[PBEsol] Sc7AlN8 in Cmmm: V/N = 10.8 Å3/atom
[PET-OMat-S (machine-learned potential)] Zn4MgS3Se2 in R3m, rhombohedral, +2.4% [1-100] uniaxial strain: V/N = 22.4 Å3/atom
[r²SCAN+D3(BJ)] GaInO3 in Cmc2_1, orthorhombic: V/N = 12.3 Å3/atom; vs measured: GaInO3 (P63/mmc): volume 11.42 Å³/atom (diffraction)
[AM05] MoW5 in Cmmm, orthorhombic: V/N = 15.4 Å3/atom
[r²SCAN-L] HfGe in P6_3/mmc, hexagonal, wurtzite starting geometry: V/N = 24.4 Å3/atom
[LDA] NiAs-type TiS, -0.8% (10-10) biaxial strain: V/N = 13.8 Å3/atom; vs measured: unstrained TiS (P63/mmc): volume 15.18 Å³/atom (diffraction)
[HSE06] GaYCO in R-3m, rhombohedral: V/N = 13.6 Å3/atom
[r2SCAN] CoTa in Cmcm, orthorhombic: V/N = 14.1 Å3/atom
[MACE-MPA-0 (machine-learned potential)] PtZrGe in F-43m, cubic: V/N = 19.8 Å3/atom; vs measured: PtZrGe (Pnma): volume 16.91 Å³/atom (295 K, diffraction)
[r²SCAN-L] BiCu4Ag4Sb3 in P-43m, cubic: V/N = 20.3 Å3/atom
[vdW-DF-C09] Pt3Ir in Pmmm, orthorhombic: V/N = 14.9 Å3/atom
[r²SCAN+SOC] GaZn2Sc3 in P4/mmm, tetragonal: V/N = 18.5 Å3/atom